MgY2Te4 (R-3m) / LDA / bulk modulus B_0 37 GPa
AgLiHgSiS4 (I-4, tetragonal) / AM05 (remark: doubtful: it includes the strain energy of another functional's geometry) / E_form -0.56 eV/atom
Ca2ZnAl6 (C2/m, monoclinic) / r2SCAN / a 9.993 Å / unit-cell parameter b 5.845 Å / c 6.332 Å / crystallographic density D_x 2.840 g/cm³ / ⟨d_NN⟩ 2.754 Å / β (conventional cell) 103.6 deg
L12 Fe3Ga, +2% biaxial strain in the (001) plane / r²SCAN+SOC / computed VBM–CBM gap 0.00 eV
YZrB4 (P6/mmm, hexagonal) / HSE06 / bulk modulus B_0 208 GPa
Ba2ZnH6 (P-3m1), +1.2% biaxial strain in the (0001) plane / r2SCAN / relative change in the (0001) interplanar spacing -0.571 %
Sb2O3 (P31c, trigonal) / HSE06 / computed VBM–CBM gap 3.08 eV [measured: Sb2O3 (Fd-3m): optical gap 4.0 eV (roughly, for indirect transitions, at an unstated temperature, by optical measurements)]
Rb4AuI2Cl (P2/m, monoclinic) / r2SCAN / computed VBM–CBM gap 3.73 eV
NbIrSi (F-43m, cubic) / HLE17 / hole effective mass (harmonic mean over directions) 0.372 mₑ
CsSiTe3 (P-1, triclinic) / LDA (remark: doubtful: it relaxed to a cell whose proportions differ from the given one's by over 8%) / electron effective mass 0.54 mₑ
Ti2Co (I4/mmm, tetragonal), at 4 GPa / LDA / near-Fermi-level density of states (DOS, window half-width ≈ 0.2 eV) 0.987 states/eV per atom / average Fermi velocity 2.542 10⁵ m/s / largest atomic spin magnetic moment 0.000 μB
ZrFe5 (F-43m, cubic) / r2SCAN / E_form -0.12 eV/atom